First-principles data

[HSE06] AgTaS₃ [Cmcm, no. 63]: calculated band-gap energy = 0.45 eV
[DD-r2SCANH with spin-orbit coupling] scheelite strontium tungstate [I4₁/a, no. 88]: calculated band-gap energy = 7.55 eV
[HSE06] Dy₂GeI₂ [P-3m1, no. 164] (remark: 4f levels left out): calculated band-gap energy = 0.44 eV
[HSE06] Na₂AgLuCl₆ [P2₁/c, no. 14]: calculated band-gap energy = 5.05 eV
[r2SCAN+U] Li₅Fe₂O₈ [P2, no. 3]: calculated band-gap energy = 0.52 eV
[DD-RSH-CAM with spin-orbit coupling] marshite (copper(I) iodide): calculated band-gap energy = 3.61 eV; vs experiment: band gap = 2.95 eV (298 K)
[HSE06] RbNaO₂ [P6₃/mmc, no. 194]: calculated band-gap energy = 3.25 eV
[HSE06] Rb₂NaTaS₄ [C2, no. 5]: calculated band-gap energy = 3.63 eV
[r2SCAN] tantalum diphosphide [Cmc2₁, no. 36]: calculated band-gap energy = 0.00 eV
[HSE06] K₂PdBr₅ [P4/mcc, no. 124]: calculated band-gap energy = 0.92 eV
[evGW0] Li2SiN2 [I-42d]: calculated band-gap energy = 5.97 eV
[DD-r2SCANH] ArCaCl₂ [R-3m, no. 166]: calculated band-gap energy = 9.97 eV
[HSE06] Ga₂ZrTe₄ [P-3m1, no. 164]: calculated band-gap energy = 0.26 eV
[PBE] Y₂Mg₇S₁₀ [C2/m, no. 12]: calculated band-gap energy = 2.28 eV
[r2SCAN] CuBeP [P4/nmm]: calculated band-gap energy = 0.00 eV
[HSE06] strontium fluoride [Pnma, no. 62]: calculated band-gap energy = 9.42 eV
[HSE06] MgZnTaN₃ [C2/m, no. 12]: calculated band-gap energy = 2.14 eV
[r2SCAN] SrCuMnF₇ [C2/c, no. 15]: calculated band-gap energy = 0.51 eV
[PBE+U] GaCrVO₄ [Imma, no. 74]: calculated band-gap energy = 0.56 eV
[r2SCAN] TlCuF₃ [P4/mmm, no. 123]: calculated band-gap energy = 0.00 eV
[r2SCAN] Ni₆Be₃C [Cmmm, no. 65]: calculated band-gap energy = 0.00 eV
[r2SCAN+rVV10] SbAsS3 [Pnn2]: calculated band-gap energy = 1.72 eV; vs experiment: SbAsS3 (amorphous): optical gap = 1.93 eV (film, 298 K, indirect allowed Tauc fit, as-prepared, optical transmission)
[HSE06] calcium hexafluorosilicate [R-3, no. 148]: calculated band-gap energy = 10.15 eV
[r2SCANh] Ruddlesden-Popper strontium orthotitanate: calculated band-gap energy = 3.29 eV; vs experiment: band gap = 3.5 eV (powder, UV-Vis against BaSO4)